{"formula": "MgP₄", "sg": "P2₁/c, #14", "case": "under 5 GPa pressure", "experiment": "MgP4 (P21/c) at ambient pressure: volume 19.46 Å³/atom (diffraction)", "xc": "DFT (PBEsol)", "volume [Å³ per atom]": 18.0}
{"formula": "Rb₂PdAsP", "sg": "P2₁/m, #11", "xc": "DFT (PBEsol)", "remark": "without LO-TO splitting", "top optical phonon [cm⁻¹]": 400}
{"formula": "NaAg3ZrSe4", "sg": "P-43m", "xc": "AK13", "hole mass (harmonic mean over directions) [m_e]": 0.916}
{"formula": "InAl₄P₅", "sg": "I4̄m2, #119", "xc": "MACE-MPA-0 (machine-learned potential)", "shear modulus (Hill average) [GPa]": 41.39, "Young's modulus (Hill average) [GPa]": 107.8, "elastic constant C11 [GPa]": 158.5, "elastic constant C12 [GPa]": 40.73, "elastic constant C13 [GPa]": 74.01, "elastic constant C33 [GPa]": 120.9}
{"formula": "GeI₂", "sg": "R3̄m, #166", "experiment": "GeI2 (P-3m1): band gap 2.59 eV (optical measurement)", "xc": "r²SCAN+rVV10", "calculated band gap [eV]": 2.19}
{"formula": "BeCd₂S₂Se", "sg": "I4̄m2, #119", "xc": "PET-OMAD-S (machine-learned potential)", "bulk modulus [GPa]": 65}
{"formula": "WTaGeSi3", "sg": "Amm2", "xc": "DFT (PBEsol)", "remark": "without LO-TO splitting", "top optical phonon [cm⁻¹]": 383}
{"formula": "CuAl₅", "sg": "C2/m, #12", "xc": "DFT (PBEsol)", "bulk modulus [GPa]": 95}
{"formula": "Pb₂MgSnTe₄", "sg": "R3̄m, #166", "xc": "DFT (LDA)", "energy of formation [eV per atom]": -0.46}
{"formula": "Zn₄S₂SeTe", "sg": "R3m, #160", "xc": "DFT (PBEsol)", "energy of formation [eV per atom]": -0.40}
{"formula": "BaHBrCl", "sg": "Pm, #6", "case": "under 1 GPa pressure", "xc": "SevenNet-l3i5 (machine-learned potential)", "lowest optical phonon at the zone centre (negative if imaginary) [cm⁻¹]": 40.48}
{"formula": "Be₄Se₃O", "sg": "P4̄3m, #215", "xc": "SevenNet-0 (machine-learned potential)", "remark": "without LO-TO splitting", "top optical phonon [cm⁻¹]": 598}
{"formula": "Cu₂In", "sg": "Cmcm, #63", "xc": "HISS", "calculated band gap [eV]": 0.00}
{"formula": "Sc₂Zr₂FeRuCo₂", "sg": "I4mm, #107", "xc": "DFT (PBEsol)", "volume [Å³ per atom]": 15.4}
{"formula": "CdZn3Se4", "sg": "P-4m2", "case": "-1.5% biaxial strain in the (110) plane", "xc": "DFT (PBEsol)", "lowest optical phonon at the zone centre (negative if imaginary) [cm⁻¹]": 42.25}
{"formula": "V₂O", "sg": "P3̄m1, #164", "xc": "hybrid DFT (HSE06)", "volume [Å³ per atom]": 10.2}